Computed values

| crystal | symmetry | lab value | theory | volume [Å³ per atom] |
|---|---|---|---|---|
| Th<sub>4</sub>Pa<sub>3</sub>Tc<sub>3</sub> | P6<sub>3</sub>mc, No. 186 | - | r2SCAN meta-GGA | 25.5 |
| Tl<sub>2</sub>Pb<sub>3</sub>Se<sub>4</sub> | R-3m, No. 166 | - | r2SCAN meta-GGA | 31.0 |
| Ge2O3Cl2 | R-3 | - | r2SCAN+D4 | 21.1 |
| Sr<sub>2</sub>FeO<sub>4</sub> | I4/mmm, No. 139 | - | r2SCAN+U+rVV10 | 13.1 |
| calcium bromide chloride (CaBrCl) | Pnma, No. 62 | - | r2SCAN+rVV10 | 24.1 |
| ordered K<sub>0.5</sub>Na<sub>0.5</sub>Si<sub>4</sub> | P2/m, No. 10 | - | r2SCAN+rVV10 | 23.9 |
| MgAl<sub>2</sub>O(BO<sub>3</sub>)<sub>2</sub> | R-3, No. 148 | - | HSE06 hybrid DFT | 11.6 |
| Li<sub>2</sub>OsNbO<sub>6</sub> | Pc, No. 7 | - | r2SCAN meta-GGA | 10.2 |
| manganese(II) oxide (MnO) | Amm2, No. 38 | MnO (Fm-3m): volume = 10.96 Å³/atom (diffraction) | r2SCAN+U | 13.0 |
| Li2BeGeO4 | I-42m | - | r2SCAN meta-GGA | 9.1 |
| CaThF<sub>6</sub> | P-6m2, No. 187 | - | PBE0 | 13.1 |
| CaCuBi | P6<sub>3</sub>/mmc, No. 194 | - | DFT (PBE) | 25.4 |
| TiVO(PO4) | C2/c | - | r2SCAN meta-GGA | 11.4 |
| Ho<sub>2</sub>Pd<sub>3</sub>Sb<sub>2</sub> | Pn-3m, No. 224 | - | r2SCAN meta-GGA | 21.2 |
| lanthanum vanadite (LaVO<sub>3</sub>) | Imma, No. 74 | LaVO3 (Pnma): volume = 12.11 Å³/atom (diffraction) | r2SCAN+U | 12.1 |
| SrCrO2 | Cmcm | - | r2SCAN+U | 14.7 |
| Fe<sub>4</sub>SiO<sub>5</sub>(PO<sub>4</sub>)F | I-4m2, No. 119 | - | r2SCAN+U | 11.6 |
| Mn<sub>2</sub>Se<sub>3</sub> | Immm, No. 71 | - | r2SCAN meta-GGA | 21.5 |
| Fe<sub>2</sub>ThPaN<sub>4</sub> | P4/mmm, No. 123 | - | r2SCAN meta-GGA | 12.3 |
| RbCrCl<sub>2</sub> | P4/mmm, No. 123 | - | r2SCAN+U | 33.3 |
| TiNiGe | Pnma, No. 62 | - | DFT (PBE) | 14.0 |
| Tl<sub>2</sub>IrS<sub>2</sub>Cl | P2<sub>1</sub>/m, No. 11 | - | r2SCAN meta-GGA | 23.9 |
| Cd<sub>5</sub>Au<sub>2</sub>I<sub>10</sub>Br<sub>2</sub> | C2, No. 5 | - | DFT (PBE) | 80.8 |
| V<sub>3</sub>O<sub>2</sub>(PO<sub>4</sub>) | P-1, No. 2 | - | r2SCAN+rVV10 | 10.1 |
| strontium zinc oxysulfide (SrZnOS) | P6<sub>3</sub>mc, No. 186 | - | r2SCAN meta-GGA | 19.2 |
| pyrite-type lead dioxide | - | PbO2 (P42/mnm): volume = 13.87 Å³/atom (diffraction) | r2SCAN meta-GGA | 12.9 |
| PbMgSc<sub>2</sub>O<sub>5</sub> | Cmcm, No. 63 | - | DFT (PBEsol) | 12.1 |
| Ba<sub>2</sub>MnNbO<sub>6</sub> | I4/mmm, No. 139 | - | r2SCAN+U+rVV10 | 13.3 |
| RaBaTe4 | I422 | - | r2SCAN+rVV10 | 40.0 |
| Ac<sub>2</sub>Cu<sub>2</sub>O<sub>5</sub> | Pbam, No. 55 | - | r2SCAN meta-GGA | 13.3 |
| AgMnSbBr<sub>6</sub> | P312, No. 149 | - | r2SCAN+U+rVV10 | 29.1 |
| Mg<sub>2</sub>GaB<sub>2</sub> | R-3m, No. 166 | - | r2SCAN meta-GGA | 13.2 |